Simulation summary

K2S3 in Cmc21, (100) surface, 10.7 Å film
functional: GGA-PBEsol
surface energy σ: 0.3 J/m²

Ta2MoCo9 in R3m
functional: GGA-PBE
mean density of states in a window of roughly ±0.4 eV centred on EF: 0.956 states/eV per atom

hafnium oxysulfide in P213
functional: GGA-PBEsol
lattice parameter a: 5.648 Å
experiment: a = 5.682 Å (single crystal, X-ray diffraction)

tellurium-I, (0001) slab, 6.0 Å film
functional: DFT-LDA
computed Eg: 0.5 eV
experiment: bulk Te (P3121): band gap = 0.33 eV

Ga4TeSeS2 in P3m1
functional: PBE+D3(BJ)
computed Eg: 0.3 eV

La3Sc, thin (0001)-oriented layer, about 8 Å thick
functional: GGA-PBE
mean density of states in a window of roughly ±0.2 eV centred on EF: 1.774 states/eV per atom

ordered In0.75Al0.25P in P3m1, (11-20) slab, 4.1 Å film
functional: GGA-PBEsol
surface energy σ: 0.6 J/m²

SiSSe, nanosheet
functional: HSE06@PBE
remark: doubtful
E_vac − E_VBM: 6.5 eV

Al2NP in R3m, (11-20) slab, 5.2 Å film
functional: GGA-PBEsol
avg. NN distance rNN: 1.970 Å
slab thickness between the outermost nuclei: 4.316 Å
minimum interatomic distance: 1.810 Å

InAl6, thin (100)-oriented layer, about 14 Å thick ({221} on the underlying cubic axes), with Sn for the outermost Al
functional: DFT-LDA
mean density of states in a window of roughly ±0.2 eV centred on EF: 0.450 states/eV per atom

beta-BaCu2S2, (100) slab, 3.9 Å film
functional: GGA-PBE
computed minimum direct band gap: 0.329 eV
experiment: bulk BaCu2S2 (α, Pnma): band gap = 2.3 eV

BiSbSe2Te in R3m, nanosheet, 1 layer
functional: HSE06@PBE
E_vac − E_CBM: 4.5 eV

ordered Ge0.7Si0.3 in Cm, neutral Ge antisite on the Si site (Ge_Si) (site 2 of 3), 30-atom cell
functional: HSE06@PBE
computed widest gap in the density of states around EF: 1.002 eV
computed E_gap (HOMO-LUMO): 1.002 eV

rock-salt titanium(III) nitride, (110) slab, 6.0 Å film
functional: GGA-PBE
surface energy σ: 2.7 J/m²

rock-salt strontium monotelluride in Fm-3m, (110) slab, 4.7 Å film
functional: HSEsol
computed minimum direct band gap: 3.008 eV
experiment: bulk SrTe (Fm-3m): smallest direct gap = 3.6 eV (optical spectroscopy)

HfSnS4 in Imma
functional: GGA-PBE
computed Eg: 0.4 eV